Simulation summary

beta-Ga2O3 in C2/m; PBEsol; volume 11 Å³/atom [observed: volume 10.44 Å³/atom (273 K, diffraction)]
zinc-blende Si₀.₅Ge₀.₅ in F-43m, #216, +1.5% biaxial strain in the (001) plane; GFN1-xTB (tight binding); volume 23 Å³/atom
Sn₂PF in Pmn2₁, #31; rev-vdW-DF2; volume 24 Å³/atom
ZrNb₅CN₅ in P3m1, #156, +2% uniaxial strain along [11-20]; PET-OMat-S (machine-learned potential); volume 11 Å³/atom
NbN in Fm-3m, at 4.5 GPa; r2SCAN; volume 11 Å³/atom [observed: NbN (Fm-3m) at ambient pressure: volume 10.50 Å³/atom (diffraction)]
Nb₂Cr₂CN in P4mm, #99, -4.5% uniaxial strain along [100]; PET-OMat-S (machine-learned potential); volume 11 Å³/atom
Hf₂AuAl₃ in R-3m, #166, +1.2% biaxial strain in the (11-20) plane; vdW-DF-cx; volume 18 Å³/atom
BaPtSb in P-6m2, #187; PBE; volume 30 Å³/atom